crystal & symmetry & case & theory & remark & highest Γ-point phonon frequency [cm⁻¹] & observed \\
\hline
IrCo3Si4 & R3 & - & PBE & without LO-TO splitting & 421 & - \\
ordered Hf0.5Zr0.5N & P4/mmm & +1.6% biaxial strain in the (001) plane, other dimensions held & PET-MAD-S 1.6 (machine-learned potential) & without LO-TO splitting & 487 & - \\
1T-TiSe2 & P-3m1 & at 4.5 GPa & GFN1-xTB (tight binding) & doubtful: it relaxed to a cell whose proportions differ from the given one's by over 8%; without LO-TO splitting & 276 & - \\
AlB2-type ScB2 & - & +2% uniaxial strain along [11-20], other dimensions held & PBEsol & without LO-TO splitting & 765 & - \\
ordered HgSe0.25Te0.75 & P-43m & -3.6% uniaxial strain along [111], other dimensions held & SevenNet-0+D3(BJ) (machine-learned potential) & without LO-TO splitting & 166 & - \\
Ga2SeS & Pmn21 & - & PBEsol & without LO-TO splitting & 366 & GaSe0.5S0.5 (alloy, layered hexagonal, P63/mmc): highest zone-centre phonon 340 cm⁻¹ (Raman spectroscopy) \\
δ-WN & P-6m2 & -1.5% biaxial strain in the (11-20) plane & PBEsol & without LO-TO splitting & 511 & - \\
α-Ti & P6_3/mmc & -2.4% biaxial strain in the (0001) plane & vdW-DF-C09 & without LO-TO splitting & 214 & - \\
NbCoAl2 & P4/mmm & - & PET-OMat-S (machine-learned potential) & without LO-TO splitting & 380 & - \\
zinc-blende GaP & F-43m & - & GFN1-xTB (tight binding) & without LO-TO splitting & 300 & highest zone-centre phonon 364.8 cm⁻¹ (far-infrared ellipsometry) \\
B2 AuZn & Pm-3m & - & PBE & without LO-TO splitting & 128 & - \\
ordered Ge0.5Sn0.5S2 & - & sheet, on the lattice of GeSnSe4 & PET-OMAD-S (machine-learned potential) & without LO-TO splitting & 345 & - \\